Calculated properties

DFT (PBEsol) predicts that ScGaAl2N4 in P-42m has a cell length a of 4.511 Å and a length of lattice vector c of 4.563 Å.
DFT (PBEsol) predicts that Ge_{Si} (next to 6 Co, 1 Ru and 6 Si) in Co3RuSi4 in #146 (1 in 16) has a cell length a of 6.327 Å, a length of lattice vector c of 7.829 Å, an average distance from the dopant site to its 13 nearest neighbors of 2.614 Å and a relative change in volume per atom of 0.705 %.
DFT (PBE) gives P_{N} in ordered Ti0.5Zr0.5N in #166 (1 in 14) a cell length a of 3.187 Å, a length of lattice vector c of 15.46 Å, an average distance from the dopant site to its 6 nearest neighbors of 2.414 Å and a relative change in volume per atom of 4.096 %.
PBE+D3(BJ) gives Bi_{S} (site 2 of 6) in HfZrSnS6 in #156 (1 in 24) a cell length a of 3.629 Å, a length of lattice vector c of 17.69 Å, an average distance from the dopant site to its 3 nearest neighbors of 3.001 Å and a relative change in volume per atom of 2.114 %.
DFT (PBEsol) gives zirconia in #62 a cell length a of 7.647 Å, a b of 3.428 Å, a length of lattice vector c of 5.398 Å, a crystal density of 5.784 g/cm³, a nearest-neighbor distance averaged over all atoms of 2.090 Å and a minimum distance between any two atoms of 2.061 Å. In experiments on ZrO2 (phase not stated), the density is 6.1 g/cm³ (ceramic, hot isostatically pressed).
DFT-LDA predicts that CaFe2PAs in #107 has a cell length a of 3.827 Å, a length of lattice vector c of 9.858 Å, a crystal density of 5.925 g/cm³, a nearest-neighbor distance averaged over all atoms of 2.353 Å and a minimum distance between any two atoms of 2.159 Å.
DFT (PBEsol) gives In3Al2P2As3 in Cm a cell length a of 7.137 Å, a b of 4.136 Å, a length of lattice vector c of 17.02 Å, a crystal density of 4.573 g/cm³, a nearest-neighbor distance averaged over all atoms of 2.482 Å and an average nearest-neighbor distance around In (CN = 4) of 2.575 Å.
DFT (PBEsol) predicts that gallium dichloride in #52 has a cell length a of 7.080 Å, a b of 9.462 Å, a length of lattice vector c of 9.496 Å, a crystal density of 2.937 g/cm³, a nearest-neighbor distance averaged over all atoms of 2.332 Å and a minimum distance between any two atoms of 2.190 Å. In experiments on it, a = 7.223, b = 9.721, c = 9.542 Å (diffraction, on the paper's own axes) and the density is 2.7 g/cm³.
PBE+D3(BJ) predicts that InGaSe2 in Cm has a cell length a of 16.52 Å, a b of 3.894 Å, a length of lattice vector c of 12.10 Å, a crystal density of 5.281 g/cm³, a nearest-neighbor distance averaged over all atoms of 2.535 Å and an angle β between the conventional lattice vectors a and c of 123.9 deg.
DFT (PBEsol) gives Sr2TiSnO6 in #87 a cell length a of 5.575 Å, a length of lattice vector c of 8.024 Å, a crystal density of 5.831 g/cm³, a nearest-neighbor distance averaged over all atoms of 2.087 Å and a minimum distance between any two atoms of 1.950 Å.
DFT (PBE) predicts that Au_{Cd} in cesium cadmium fluoride in #166 (under +3% of biaxial strain in the (111) plane (on the ordered crystal's own axes), 14.3% Au) has a cell length a of 6.641 Å, a length of lattice vector c of 7.738 Å, an average distance from the dopant site to its 6 nearest neighbors of 2.346 Å and a relative change in volume per atom of 0.638 %.
DFT (PBEsol) gives In substituting for Hf in CdHfO3 in R3c (1 in 6) a cell length a of 5.529 Å, a length of lattice vector c of 14.44 Å, an average distance from the dopant site to its 6 nearest neighbors of 2.164 Å and a relative change in volume per atom of 1.032 %.